* rhombohedral Ni2Cu4Al (space group R3m), biaxially strained by -2.4% in the (0001) plane, cell otherwise fixed: HSE03 theoretical band gap 0.0 eV
* rhombohedral HgGaSbSe (space group R3m): r2SCAN50 theoretical band gap 2.4 eV
* monoclinic C6Cl4Te6Ru2 (space group C2/m), under 2 GPa pressure: HSE theoretical band gap 1.7 eV
* tetragonal Ag5FCl4 (space group I4/mmm): GGA-PBEsol theoretical band gap 0.2 eV
* tetragonal HgI (space group I4/mmm): HSE06+D3 theoretical band gap 2.6 eV [observed: band gap 2.37 eV (at 300 K, by optical absorption, on a single crystal)]
* tetragonal MnIr4Al5 (space group P4/mmm): PBEsol+DMFT theoretical band gap 0.0 eV
* orthorhombic Li2InNiF8 (space group Cmmm), under 6 GPa pressure: HSE12 theoretical band gap 4.1 eV
* monoclinic InAu2Sb (space group P2_1/m), P21/m site ordering, fraction of unlike pairs = 60%: r²SCAN theoretical band gap 0.0 eV
* rhombohedral La2PdAgO6 (space group R-3): GGA-PBEsol theoretical band gap 0.0 eV
* orthorhombic Mo3NbCN3 (space group Amm2): LDA theoretical band gap 0.0 eV
* orthorhombic C8H4Cr2S8P2 (space group Cmce): HSE theoretical band gap 2.0 eV
* monoclinic C7H8N4Te (space group P2_1): rVV10 theoretical band gap 1.4 eV
* monoclinic P2SeS2O2 (space group C2/c): r2SCAN-L theoretical band gap 0.0 eV
* Ag3TlZrS4 (space group P-43m), on the lattice of Ag3TlTiS4: HSE theoretical band gap 2.9 eV
* rhombohedral Mg2HfGeO6 (space group R3), R3 site ordering, fraction of unlike pairs = 46%: HSE theoretical band gap 5.9 eV
* tetragonal Sr3Sc2O7 (space group I4/mmm), biaxially strained by +1.5% in the (001) plane, cell otherwise fixed: GGA-PBEsol theoretical band gap 0.0 eV